Computed values

Within r²SCAN, YbFeRhGe2 (I-4m2, #119) is found to have a formation energy of -0.61 eV/atom.
Within r²SCAN, TiNb2Au (P4/mmm) is found to have a formation energy of -0.15 eV/atom.
Within r²SCAN, CaSi (P212121) is found to have a formation energy of -0.53 eV/atom. Measurements on CaSi (Cmcm) find a formation enthalpy of -99.21 kJ/mol (powder, 298 K, Knudsen effusion mass spectrometry and microbalance).
Within r²SCAN, CaNi4Si2 (P42/mnm) is found to have a formation energy of -0.51 eV/atom.